Formula & Symmetry & Functional & Calculated energy gap [eV] & measured \\
\hline
Li$_{4}$Al$_{2}$Si & R$\bar{3}$m & DFT (r2SCAN) & 0.0 & - \\
CsCuSe & Cmcm & hybrid DFT (HSE06) & 2.6 & - \\
CaBe$_{2}$N$_{2}$ & I4/mcm & hybrid DFT (HSE06) & 3.7 & - \\
Ag2MoO4 & Fd-3m & DFT (r2SCAN) & 2.4 & optical gap = 3.38 eV (the highest of five samples, the lowest being 3.30 eV, at an unstated temperature, by diffuse reflectance, on a powder) \\
LiSi$_{2}$N$_{3}$ & Cmc2$_{1}$ & hybrid DFT (HSE06) & 6.5 & optical gap = 6.4 eV (the energy of exciton creation, at an unstated temperature, by diffuse reflectance) \\
Cs$_{6}$OS$_{2}$ & Fm$\bar{3}$m & r²SCAN+rVV10 & 2.6 & - \\
HgBO2 & C2 & hybrid DFT (HSE06) & 4.0 & - \\
ScPS$_{4}$ & P$\bar{1}$ & hybrid DFT (HSE06) & 2.7 & - \\
Hg$_{3}$Te$_{2}$F$_{2}$ & I2$_{1}$3 & DD-r²SCANH with spin-orbit coupling & 2.9 & - \\
Zn$_{3}$AsCl$_{3}$ & P$\bar{3}$m1 & hybrid DFT (HSE06) & 3.0 & - \\
MgIn$_{2}$SnP$_{4}$ & P$\bar{4}$2m & G0W0 with spin-orbit coupling & 1.6 & - \\
PbZnVO$_{4}$(OH) & P2$_{1}$2$_{1}$2$_{1}$ & DD-r²SCANH with spin-orbit coupling & 4.7 & - \\
RbAu3Se2 & P-3m1 & G0W0 with spin-orbit coupling & 2.0 & - \\
PdCuZn & Cmcm & DFT (r2SCAN) & 0.0 & - \\
ordered GeSe$_{0.5}$S$_{0.5}$ & R3m & hybrid DFT (HSE06) & 0.6 & GeSe0.5S0.5 (alloy, Pnma): band gap = 1.38 eV (polarised absorption and photoreflectance) \\
WMo2Tc & Fm-3m & DFT (r2SCAN) & 0.0 & - \\